Calculated properties

Compound	Space group	Functional	Result	experimental value
rock-salt NaF	Fm-3m	HSE06	C33 102 GPa; C44 28.8 GPa; C66 28.8 GPa	C44 28.4 GPa (300 K, ultrasonic pulse-echo)
Na3Li(SO4)2·6H2O	R3c	vdW-DF-cx	C33 51.8 GPa; C44 14.0 GPa; C66 16.6 GPa	-
cubic rubidium borohydride	F-43m	r2SCAN+D3	C33 39.6 GPa; C44 5.8 GPa; C66 5.8 GPa	-
CTGS	P321	revPBE+D3	C33 214 GPa; C44 31.7 GPa; C66 38.0 GPa	C33 227.3 GPa (296 K, at constant electric field), C44 39.02 GPa (4.2 K, ultrasonic pulse-echo), C66 44.2 GPa (langasite type, single crystal, 298 K, resonance-antiresonance)
potassium iodide	Fm-3m	r2SCAN+D4	C33 32.6 GPa; C44 3.9 GPa; C66 3.9 GPa	C44 3.7 GPa (295 K)
eta-TiNi3	P63/mmc	r2SCAN0	C33 410 GPa; C44 99.3 GPa; C66 120 GPa	-
terbium tetraboride	P4/mbm	r2SCAN+rVV10	C33 463 GPa; C44 121 GPa; C66 143 GPa	-
pyrochlore Y2Ti2O7	Fd-3m	HSE06	C33 371 GPa; C44 107 GPa; C66 107 GPa	C44 97.18 GPa (single crystal, resonant ultrasound spectroscopy)
L12 FeNi3	Pm-3m	r2SCAN+D4	C33 304 GPa; C44 151 GPa; C66 151 GPa	C44 124 GPa (298 K)
CsCl-type iron monoaluminide	-	vdW-DF2	C33 226 GPa; C44 118 GPa; C66 118 GPa	-
spinel ZnGa2O4	Fd-3m	RPBE	C33 216 GPa; C44 102 GPa; C66 102 GPa	-
chromium gallium carbide	P6_3/mmc	BEEF-vdW	C33 296 GPa; C44 118 GPa; C66 112 GPa	-
gamma-copper(I) chloride	-	LDA	C33 83.7 GPa; C44 18.3 GPa; C66 18.3 GPa	C44 13.6 GPa (nantokite)
niobium iron antimonide	F-43m	PBE0	C33 373 GPa; C44 74.1 GPa; C66 74.1 GPa	-
AlO(OH)	Pmn21	revTPSS	C33 335 GPa; C44 153 GPa; C66 119 GPa	-
PbFCl-type strontium fluorochloride	-	r2SCAN	C33 76.0 GPa; C44 29.4 GPa	C33 76.8 GPa (ultrasonic and Brillouin scattering), C44 28.7 GPa (ultrasonic and Brillouin scattering)